Simulation summary

[r²SCAN+rVV10] InSbSe (Pm, #6): volume = 33.4 Å³/atom
[r²SCAN+U] K2NiF4-type La2NiO4: volume = 13.5 Å³/atom; vs observed: volume 13.61 Å³/atom (diffraction)
[r2SCAN meta-GGA] sulvanite copper niobium sulfide: volume = 20.6 Å³/atom; vs observed: volume 20.80 Å³/atom (294 K, diffraction)
[r²SCAN+rVV10] CdSnxSi1−xP2 (x = 0.733) (I-42d, #122), randomly substituted solid solution: volume = 24.0 Å³/atom
[r²SCAN+rVV10] Ba8Rh3S (R-3m, #166): volume = 42.9 Å³/atom
[r2SCAN meta-GGA] LaxSc1−xVO4 (x = 0.5) (I41/amd, #141), randomly substituted solid solution: volume = 13.5 Å³/atom
[r2SCAN meta-GGA] Ba0.257Ca0.743F2 (Fm-3m), random alloy: volume = 15.0 Å³/atom
[r2SCAN meta-GGA] FeSi1−xTix (x = 0.267) (Pm-3m, #221), randomly substituted solid solution: volume = 10.8 Å³/atom
[r²SCAN+rVV10] C4H10N4Na2O7 (P-1, #2): volume = 9.3 Å³/atom; vs observed: volume 9.89 Å³/atom (298 K, diffraction)
[r2SCAN meta-GGA] Rh2Ge (Pnma, #62): volume = 13.9 Å³/atom; vs observed: volume 13.73 Å³/atom (diffraction)
[r2SCAN meta-GGA] CaF2 (Fm-3m): volume = 13.4 Å³/atom; vs observed: volume 13.58 Å³/atom (diffraction)
[r²SCAN+U] LaTixCr1−xO3 (x = 0.25) (Pnma, #62), randomly substituted solid solution: volume = 12.0 Å³/atom
[r²SCAN+U+rVV10] FeScO2Br2 (Pmm2, #25): volume = 19.1 Å³/atom
[r2SCAN meta-GGA] HfCuGe2 (P4/nmm): volume = 16.1 Å³/atom
[r²SCAN+U] Ba2MnReO6 (Fm-3m): volume = 13.7 Å³/atom
[r²SCAN+rVV10] Ca5O4(OH)2 (P-3m1, #164): volume = 12.6 Å³/atom
[r2SCAN meta-GGA] ε-titanium monoxide: volume = 10.3 Å³/atom; vs observed: TiO (Fm-3m): volume 9.11 Å³/atom (diffraction)
[r²SCAN+rVV10] ordered Mg0.75Cd0.25Te (P-4m2, #115): volume = 33.7 Å³/atom
[r2SCAN meta-GGA] Ba2Sn3O8 (C2/m, #12): volume = 16.2 Å³/atom
[r²SCAN+U] GdxCa1−xTiO3 (x = 0.75) (Pnma, #62), randomly substituted solid solution: volume = 11.7 Å³/atom
[r²SCAN+rVV10] C18H8O6Re2 (P21/c, #14): volume = 12.2 Å³/atom
[r2SCAN meta-GGA] Zn0.5Mg1.5PN3 (Cmc21), random alloy: volume = 10.7 Å³/atom
[r²SCAN+U] CaVxZr1−xO3 (x = 0.625) (Pnma, #62), randomly substituted solid solution: volume = 11.6 Å³/atom
[r²SCAN+rVV10] BaMnSi (P4/nmm, #129): volume = 25.5 Å³/atom
[r²SCAN+rVV10] Ba6RhN (C2/m, #12): volume = 43.6 Å³/atom
[r2SCAN meta-GGA] V5S2Se2 (I4/m), random alloy (remark: The cell didn't keep the structure that is given, since the atoms of one kind of site moved 0.16 Å together, so its values are those of a distorted form): volume = 17.3 Å³/atom
[r2SCAN meta-GGA] Ni2.25Nb0.75P (I-4, #82), randomly substituted solid solution (remark: The cell didn't keep the structure that is given, since its atoms moved up to 1.5 Å from their sites and it was strained by 15%, so its values are those of a distorted form): volume = 12.3 Å³/atom
[r2SCAN meta-GGA] BaAl2O4 (P6322): volume = 14.9 Å³/atom; vs observed: volume 14.88 Å³/atom (diffraction)
[r2SCAN meta-GGA] AgAl(S1−xSex)2 (x = 0.75) (I-42d, #122), randomly substituted solid solution: volume = 23.7 Å³/atom
[r2SCAN meta-GGA] (CrxNb1−x)2GaC (x = 0.75) (P63/mmc, #194), randomly substituted solid solution: volume = 12.6 Å³/atom
[r2SCAN meta-GGA] Ba2TmCu3O6 (P4/mmm, #123): volume = 14.5 Å³/atom
[r2SCAN meta-GGA] SrxBa1−xTiO3 (x = 0.476) (Pm-3m, #221), randomly substituted solid solution (remark: The cell didn't keep the structure that is given, since the atoms of one kind of site moved 0.11 Å together, so its values are those of a distorted form): volume = 12.5 Å³/atom